Experimentally, Fe0.5Ni0.5 (alloy, Fm-3m) has a saturation moment per atom of 1.69 μB (experimental value quoted from Swartzendruber et al.). When rhombohedral NiFe (R3̄m) is calculated with DFT (PBEsol), the net magnetization is 1.54 μB/atom.
When In4As3Sb (Amm2) (-3% biaxial strain in the (001) plane) is calculated with DFT (PBEsol), the atomic volume is 29.0 Å³ per atom.
We ran r2SCAN+rVV10 on monoclinic Pb₃Ti₂SnO₉ (Cm) (+4.5% shear strain between [001] and [010]) and found that its calculated band gap is 2.76 eV.
When trigonal SnSi₇ (P3m1) (+2% biaxial strain in the (0001) plane, other dimensions held) is calculated with rSCAN (remark: doubtful: the gap is so narrow that the bands may be crossed or inverted), the calculated minimum vertical band gap is 0.302 eV.
In experiments on unstrained LiTaO3 (R3c), the density is 7450 kg/m³ (single crystal, trigonal 3m). In experiments on unstrained LiTaO3 (rhombohedral perovskite, R3c), a = 5.153, c = 13.78 Å. We ran DFT (PBEsol) on ferroelectric LiTaO₃ (+1.2% biaxial strain in the (11-20) plane) and found that its lattice parameter along the a axis is 5.165 angstrom, its cell parameter along the c axis is 13.90 angstrom, its mass density is 7.386 g/cc, its avg. NN distance r_NN is 1.936 angstrom, its smallest first-neighbour distance of oxygen is 1.906 angstrom and its d_max from O to its first coordination shell is 2.294 angstrom.
When AgFeNiAl (F-43m) is calculated with PET-OMat-S (machine-learned potential), the atomic volume is 13.8 Å³ per atom.
We ran DFT (PBE) on Pb2ZrHfO6 (P4mm) and found that its electron effective mass m* is 0.33 m_0.
When orthorhombic TaPtAl₂ (Pmc2₁) (-1% uniaxial strain along [001]) is calculated with DFT (PBEsol), the atomic volume is 15.6 Å³ per atom.
When hexagonal Na₂S (P6₃/mmc) is calculated with DFT-LDA, the calculated minimum vertical band gap is 1.731 eV.
We ran PET-OMAD-S (machine-learned potential) on trigonal BAl₃P₂As₂ (P3m1) and found that its ΔH_f is -0.27 eV/atom.
When monoclinic Cd₅S₄Se (Cm) (+3% biaxial strain in the (010) plane, other dimensions held) is calculated with AM05, the calculated band gap is 0.80 eV.
We ran DFT (PBEsol) on trigonal Ta₅MoC₃N₃ (P3m1) (+1% uniaxial strain along [11-20]) and found that its atomic volume is 10.6 Å³ per atom.
When trigonal MgZnSSe (P3m1) (+1.2% biaxial strain in the (0001) plane) is calculated with DFT (PBE), the atomic volume is 24.4 Å³ per atom.
When tetragonal BaMn₂Bi₂ (I4/mmm) (+3.6% biaxial strain in the (100) plane, other dimensions held) is calculated with DFT-LDA, the net magnetization is 0.00 μB/atom.
We ran DFT (PBEsol) on rhombohedral In₄AlNP₄ (R3m) and found that its atomic volume is 22.3 Å³ per atom.
Experimentally, unstrained Ni3Se2 (R32) has a volume of 15.21 Å³/atom (diffraction). When rhombohedral Ni₃Se₂ (R32) (-0.5% biaxial strain in the (0001) plane) is calculated with DFT (PBE), the atomic volume is 15.2 Å³ per atom.
We ran MACE-MPA-0 (machine-learned potential) on rhombohedral YSb₅O₁₂ (R3̄m) and found that its lowest Γ-point phonon frequency excluding acoustic modes (imaginary reported as negative) is 53.44 1/cm.
We ran PBEsol+D3(BJ) on cubic Mg₃CTe (Pm3̄m) (+2.4% biaxial strain in the (001) plane) and found that its calculated minimum vertical band gap is 0.736 eV.
When a freestanding sheet of GeSSe is calculated with DFT (PBE), the VBM depth below vacuum is 5.81 eV.
We ran HSE06 hybrid DFT on tetragonal Sr₂RuNbO₆ (P4/mmm) and found that its calculated band gap is 0.00 eV.
We ran DFT (PBEsol) on rhombohedral InCu₃O₂ (R3̄m) and found that its lattice parameter along the a axis is 5.702 angstrom, its cell parameter along the c axis is 9.746 angstrom, its mass density is 6.126 g/cc and its avg. NN distance r_NN is 1.936 angstrom.
When TiGeO4 (P21/c) (-1.5% uniaxial strain along [100]) is calculated with DFT (PBEsol), the strain energy is 1.722 meV atom⁻¹ and the uniaxial stress σ (positive in tension) is -3.281 GPa.
Measurements on SiC (P63mc) find a longitudinal speed of sound of 13300 m/s, or 13.3 km/s (6H, 300 K, ultrasonic resonance) and a Debye temperature of 1200 K (6H, 300 K). Measurements on SiC (phase not stated) find a transverse speed of sound of 7600 m/s (ceramic, 1.8% porosity). When 6H-SiC (P63mc) (started as P63mc (form 2)) is calculated with vdW-DF-cx, the longitudinal wave speed c_L in a polycrystal is 12.20 km/s, the aggregate shear-wave velocity V_S is 7.726 km/s and the Debye temperature from elastic constants is 1153 K.
We ran DFT (PBEsol) on monoclinic Cd₄SSe₃ (Cm) and found that its atomic volume is 27.4 Å³ per atom.